First-principles data

Sc2S2Se (I-4m2) was studied in DFT-PBEsol, where its theoretical smallest direct gap equals 0.423 eV.

Within GW (G₀W₀@PBE), rock-salt AgCl (Fm-3m, No. 225) (under +3% shear between [001] and [110]) is found to have a theoretical smallest direct gap of 4.421 eV. Experimentally, unstrained AgCl (Fm-3m) has a smallest direct gap of 5.1 eV (roughly, at an unstated temperature, from the absorption edge).